Q: What does r²SCAN give for orthorhombic CoFeF$_{7}$ (#74)?
A: The volume is 13.6 Å³ per atom.

Q: What does r²SCAN give for orthorhombic Pa$_{2}$O$_{5}$ (#65)?
A: The total magnetic moment per atom is 0.00 μ_B/atom.

Task: estimate the r2SCAN+U+rVV10 result for orthorhombic CoMoCl$_{5}$ (#67).
Answer: total magnetic moment per atom 0.00 μ_B/atom

Q: What does r2SCAN+rVV10 give for rhombohedral RbGeCl$_{3}$ (#161)?
A: The total magnetic moment per atom is 0.00 μ_B/atom.

Q: What does r²SCAN give for K2UTcO6 (Fm-3m)?
A: The ΔE$_{f}$ is -2.52 eV per atom.

Q: What does GGA-PBE give for MoCl5 (C2/m)?
A: The ΔE$_{f}$ is -0.87 eV per atom.
As measured, MoCl5 (NbCl5 type, C2/m) has a formation enthalpy of -530 kJ/mol.

Task: estimate the r²SCAN result for tetragonal AgLaSe (#129).
Answer: ΔE$_{f}$ -1.32 eV per atom

Q: What does r2SCAN+rVV10 give for monoclinic Tl$_{2}$Hg$_{2}$PdCl$_{8}$ (#12)?
A: The theoretical density is 5.87 g/cm³, the signed distance to the hull of all other phases (positive above) is -16 meV/atom and the cohesive energy is 2.59 eV per atom.

Q: What does GGA-PBE give for hexagonal YIrGe (#194)?
A: The volume is 19.6 Å³ per atom.

Task: estimate the r2SCAN+rVV10 result for Li2CuP (P63/mmc).
Answer: volume 13.2 Å³ per atom
Measurements on Li2CuP (P63/mmc) find a volume of 13.67 Å³/atom (150 K, diffraction).

Task: estimate the r2SCAN+U+rVV10 result for rhombohedral FeMoCl$_{6}$ (#148).
Answer: volume 21.6 Å³ per atom

Q: What does r²SCAN give for tetragonal TaNb$_{2}$O$_{3}$ (#123)?
A: The theoretical density is 9.20 g/cm³, the signed distance to the hull of all other phases (positive above) is 5 meV/atom, the cohesive energy is 7.09 eV per atom and the electronic density of states at the Fermi level N(E$_{F}$) is 0.32 per eV per atom.

Task: estimate the GGA-PBE result for orthorhombic LuNiP (#62).
Answer: theoretical density 9.58 g/cm³, signed distance to the hull of all other phases (positive above) 60 meV/atom, cohesive energy 5.27 eV per atom and electronic density of states at the Fermi level N(E$_{F}$) 0.10 per eV per atom

Task: estimate the r²SCAN result for LaMgCuAg (F-43m).
Answer: ΔE$_{f}$ -0.16 eV per atom

Q: What does r2SCAN+rVV10 give for tetragonal CsCdBrCl$_{2}$ (#123)?
A: The ΔE$_{f}$ is -1.73 eV per atom.

Q: What does HSE give for orthorhombic ZnHfN$_{2}$ (#33)?
A: The calculated VBM–CBM gap is 3.70 eV.

Q: What does r²SCAN give for Lu2Mg2Ni12As3 (R-3m)?
A: The theoretical density is 8.86 g/cm³, the signed distance to the hull of all other phases (positive above) is 166 meV/atom, the cohesive energy is 4.34 eV per atom and the electronic density of states at the Fermi level N(E$_{F}$) is 0.80 per eV per atom.

Q: What does r²SCAN give for cubic Y$_{3}$O$_{3}$N (#221)?
A: The calculated minimum direct energy gap is 2.11 eV.

Task: estimate the GGA-PBE result for trigonal MgCuAlAs$_{2}$ (#156).
Answer: volume 19.0 Å³ per atom

Q: What does r2SCAN+rVV10 give for tetragonal RbAu$_{2}$As (#141)?
A: The theoretical density is 7.09 g/cm³, the signed distance to the hull of all other phases (positive above) is 85 meV/atom and the cohesive energy is 3.17 eV per atom.

Task: estimate the r2SCAN+U result for tetragonal CrVO$_{5}$ (#85).
Answer: largest atomic magnetic moment 0.78 μ_B, magnetization 0.00 T and energy gain of the FM state over the most stable alternative spin configuration -7.9 meV per magnetic atom

Task: estimate the r2SCAN+U result for pyrochlore Y$_{2}$Mn$_{2}$O$_{7}$.
Answer: theoretical density 5.45 g/cm³ and signed distance to the hull of all other phases (positive above) -54 meV/atom

Q: What does r²SCAN give for CaPb3 (Pm-3m)?
A: The volume is 29.7 Å³ per atom.
In the lab, CaPb3 (Pm-3m) shows a volume of 29.25 Å³/atom (diffraction).

Task: estimate the HSE06+D3 result for Pd3IBr5 (P1).
Answer: total magnetic moment per atom 0.00 μ_B/atom

Task: estimate the r2SCAN+rVV10 result for rhombohedral CsRbK$_{4}$P$_{2}$ (#166).
Answer: volume 31.8 Å³ per atom

Q: What does r2SCAN+rVV10 give for CsRbTc2I6 (Fm-3m)?
A: The total magnetic moment per atom is 0.00 μ_B/atom.

Task: estimate the r2SCAN0 result for monoclinic NaLi(BF$_{4}$)$_{2}$ (#12).
Answer: total magnetic moment per atom 0.00 μ_B/atom

Task: estimate the r²SCAN result for orthorhombic La$_{2}$MnGe$_{4}$ (#38).
Answer: volume 22.9 Å³ per atom

Task: estimate the GGA-PBE result for monoclinic VP$_{2}$O$_{7}$ (#4).
Answer: calculated VBM–CBM gap 0.06 eV

Task: estimate the r²SCAN result for Ni2TeO6 (P42/mnm).
Answer: theoretical density 6.31 g/cm³, signed distance to the hull of all other phases (positive above) -5 meV/atom and cohesive energy 4.23 eV per atom

Task: estimate the r²SCAN result for orthorhombic NaLuW$_{2}$O$_{8}$ (#35) (treated as non-magnetic).
Answer: theoretical density 7.79 g/cm³ and cohesive energy 6.28 eV per atom

Task: estimate the HSE result for AgCeNSe (P4/nmm).
Answer: calculated minimum direct energy gap 1.62 eV